NaLa2BiSeS [P-3m1], (0001) surface; r²SCAN+rVV10 (remark: may be polar); surface energy γ 0.82 J/m^2
Bi8Zr3Ti5O28 [P1]; hybrid DFT (HSE06); calculated band gap 3.90 eV
TbGaF4 [Cm]; hybrid DFT (HSE06) (remark: 4f levels left out); calculated smallest direct gap 3.83 eV
ScPt2In2 [P63/mmc]; DFT (r2SCAN); V/N 21.4 Å³ per atom
marcasite-type OsAs2; hybrid DFT (HSE06); calculated smallest direct gap 1.59 eV
HfSiTe [P4/nmm]; r²SCAN+rVV10; V/N 22.1 Å³ per atom [experimental value: volume 21.84 Å³/atom (diffraction)]
FeO(OH) [R3m]; r²SCAN+rVV10; calculated band gap 1.59 eV
TiTaO3N [P21]; DFT (r2SCAN); G 123 GPa; Young's modulus 317 GPa
Ir3Te8 [P2/m]; r²SCAN, from the optical spectrum; free-carrier plasma energy 2.37 eV
Ga7BN8 [Cm], (021)-oriented surface; DFT (r2SCAN); surface energy γ 1.65 J/m^2
YCu2 [Imma]; DFT (PBEsol); ΔEf -0.25 eV per atom
ZrTi3O8 [P2]; hybrid DFT (HSE06); calculated band gap 4.40 eV
LiBiSiS4 [P4/nbm], (100)-oriented surface; r²SCAN+rVV10; surface energy γ 0.21 J/m^2
Sr3W5N12 [I4132]; DFT (r2SCAN); V/N 14.0 Å³ per atom
GeSb2Te [R-3m]; DFT (r2SCAN); mass per unit volume 5.86 g/cc; cohesive energy per atom 2.82 eV per atom
LiC6 [P6/mmm]; DFT (r2SCAN); mass per unit volume 2.22 g/cc; ΔE vs. competing phases 2 meV atom⁻¹; cohesive energy per atom 6.78 eV per atom; electronic DOS g(EF) 0.15 per eV per atom